Computed values

With DFT (r2SCAN), we obtain for cubic K2PtI6 a computed smallest valence-to-conduction band gap at the same k-point of 0.555 eV. Measurements on K2PtI6 (P4/mnc) find an optical gap of 1.36 eV (powder).

Calculations on Ga3AlP4 (space group Pmm2) (-3% uniaxial strain along [001]) with HSE06@PBE yield a computed smallest valence-to-conduction band gap at the same k-point of 2.030 eV.